First-principles data

1. amorphous phase of InGaZnO₄ (3 K/ps quench), Ga atom (bonded to 4 O; to 5 O without the defect; 2.27 Å from the defect) at an O vacancy holding one H (charge -1; as H on metal; the missing O was bonded to 2 Ga and 2 Zn; nearest metals Zn at 1.3 Å, Zn at 1.6 Å, Ga at 2.3 Å, In at 2.8 Å and Ga at 3.2 Å): DFT-r2SCAN (remark: such values missed their lab check; a learned potential made the glass; it may ionize in a larger cell; metals trap two of the electrons, and in HSE06 such forms are almost never as stable as charge +1) gallium-71 quadrupolar coupling C_Q 19.7 MHz, asymmetry parameter of the nuclear quadrupole interaction 0.36
2. substitutional F at a lattice site 0.7 Å below the stepped Rh(211) surface, F moves off-site on relaxation: r2SCAN+rVV10 on rescaled rev-vdW-DF2 geometries (remark: the same calculation in rev-vdW-DF2 missed its lab check on pure metals; the slab may have a lower magnetic state; metastable, as the impurity lies lower away from the site) F_Rh defect formation energy with chemical potentials fixed by gas-phase HF minus ½ H₂ for F and the elemental solid for Rh 1.14 eV, E_seg (vs. equivalent site 4.5 Å deep, negative when this site is preferred) -2.40 eV
3. HNEt2 adsorbed on amorphous HfO2 with 6.7 OH per nm², coverage 0.84 per nm², intact: ωB97M-V//r2SCAN+rVV10 (remark: not checked against measurements; one small patch, and a learned potential made the glass) adsorption energy (negative if bound) -1.52 eV
4. NMe3 adsorbed on bare Ge(100), with buckled dimers (p(2×2)), adsorbed without dissociation, 0.78/nm²: r2SCAN+rVV10 net Bader charge of the adsorbate 0.11 e, adsorption-induced vacuum level shift -0.93 eV
5. amorphous GaZnO_x (Ga/Zn = 1/5), Zn atom (bonded to 4 O at 1.88 to 2.17 Å), no defects, quench #1: HSE06 on r2SCAN geometries (remark: such values missed their lab check; a learned potential made the glass) C_Q(⁶⁷Zn) 27.7 MHz
6. gas-phase reaction Ni(EtCp)2 → Ni(EtCp) + EtCp: a collision-limit estimate on r2SCAN-D4//PBE0-D3(BJ) with Lindemann falloff (remark: not checked against measurements) upper bound on the rate constant as log10(k/s⁻¹), 300 °C, 100 Pa N₂ -13.1
7. cerium-doped ZrO₂, monoclinic P21/c polymorph, 6.25% cation-site doping, in-plane lattice fixed to the polar phase's (001) plane at -3% biaxial strain, most stable orientation of this phase, one Zr₃₀Ce₂O₆₄ special quasirandom structure: HSE06 on r2SCAN+rVV10 geometries (remark: not checked against measurements; the monoclinic phase is strongly distorted) highest occupied level relative to that of the polar Pca2_1 film, aligned at the anions -0.24 eV, conduction-band-minimum shift from the polar Pca21 film's value, anion-aligned 0.04 eV
8. Pt₂Si (space group I4/mmm, #139), (112)-oriented surface, axes: 4.0 × 4.0 × 6.0 Å: optB88-vdW//rev-vdW-DF2 (remark: not checked against measurements) electron work function 5.46 eV [observed: Pt2Si (I4/mmm): work function = 5.17 eV (photoemission in ultrahigh vacuum)]